Computed values

Experiment gives Rb2Te (phase not stated) at ambient pressure a band gap of 3.3 eV. According to HSE06, Rb2Te (dirubidium telluride) (P63/mmc, #194) (at 3 GPa) has a calculated band gap of 2.91 eV. According to LDA, Hf3Si3N8 (R3, #146) has a calculated band gap of 2.67 eV. At the PBE0@PBE level, a nanosheet of ZrS2 (zirconium disulphide) shows a calculated band gap of 2.76 eV. When unstrained BaTiO3 (P4mm) is measured, the band gap is 3.05 eV (ceramic, 298 K). At the HSE06 level, rhombohedral barium titanium oxide (-2% uniaxial strain along [0001]) shows a calculated band gap of 3.81 eV. According to PBE, a nanosheet of GaSbSe2Te (+4.5% biaxial strain in its plane) (remark: doubtful: the gap is so narrow that the bands may be crossed or inverted) has a calculated band gap of 0.11 eV. According to r²SCAN, ordered Nb0.5Ta0.5Si (Pmm2, #25) (at 2.5 GPa) has a calculated band gap of 0.00 eV. At the LDA level, ordered W0.5Mo0.5N (P3m1, #156) (+3% biaxial strain in the (10-10) plane) shows a calculated band gap of 0.00 eV. In the lab, HfO2 (phase not stated) shows a band gap of 5.6 eV. At the B3LYP level, cubic hafnium dioxide shows a calculated band gap of 5.84 eV. At the HSE06 level, Sr3Hf2SnO9 (strontium hafnium tin oxide) (P4/mmm, #123) shows a calculated band gap of 4.63 eV. In the lab, unstrained MgSiO3 (enstatite, Pbca) shows a band gap of 8.8 eV (300 K, normal-incidence specular reflectance). According to HSEsol, clinoenstatite (magnesium metasilicate) (P21/c, #14) (+1.6% biaxial strain in the (010) plane) has a calculated band gap of 6.49 eV. At the PBE level, ordered MgGe0.5Sn0.5N2 (Pc, #7) (+1% biaxial strain in the (001) plane) shows a calculated band gap of 1.61 eV. Experimentally, Hf0.5Ti0.5O2 (orthorhombic, Pbcn) has an optical gap of 3.42 eV (film, annealed, indirect allowed transition, XPS Hf:Ti 0.38:0.62, optical absorption). At the r²SCAN level, ordered Hf0.5Ti0.5O2 (P-4m2, #115) shows a calculated band gap of 2.73 eV. According to HSE06@PBE, a nanosheet of GeS (germanium(II) sulfide) (+0.8% uniaxial strain in its plane, at right angles to a shortest lattice vector) has a calculated band gap of 1.86 eV. According to PBEsol, La3Ti2N3O4 (I-4m2, #119) (-1.5% uniaxial strain along [001]) has a calculated band gap of 0.87 eV. At the HSE06@PBE level, ordered Hf0.5Zr0.5O2 (R-3m, #166) (at 3 GPa) shows a calculated band gap of 5.51 eV. According to SCAN, TaVS5 (Pm) (at 0.5 GPa) has a calculated band gap of 0.00 eV. At the PBE level, ordered CsGeCl1.5Br1.5 (Cm, #8) (at 0.5 GPa) shows a calculated band gap of 1.16 eV. According to vdW-DF-cx, BaHBr (barium hydride bromide) (P4/nmm, #129) has a calculated band gap of 3.34 eV. In experiments on unstrained ZnIn2Se4 (defect chalcopyrite, I-4), the band gap is 1.82 eV (photoelectric). At the optB88-vdW level, ZnIn2Se4 (I-4) (+1.5% biaxial strain in the (001) plane) shows a calculated band gap of 0.98 eV. At the LDA level, SnPbSTe (R3m, #160) (remark: doubtful: the gap is so narrow that the bands may be crossed or inverted) shows a calculated band gap of 0.04 eV. Experimentally, BaZr0.5Sn0.5O3 (alloy, Pm-3m) has a band gap of 4.2 eV (UV-vis diffuse reflectance at room temperature). According to vdW-DF-C09, Ba2ZrSnO6 (barium zirconium tin oxide) (P4/mmm, #123) has a calculated band gap of 1.84 eV. According to HSE03, HfTiS4 (P-4m2) has a calculated band gap of 0.87 eV. At the r2SCAN+rVV10 level, a nanosheet of BiSb3Se4Te2 (-0.8% biaxial strain in its plane) shows a calculated band gap of 1.11 eV. At the GW (G0W0 from PBE) level, CuAgBr2 (copper silver bromide) (P-4m2, #115) shows a calculated band gap of 1.07 eV.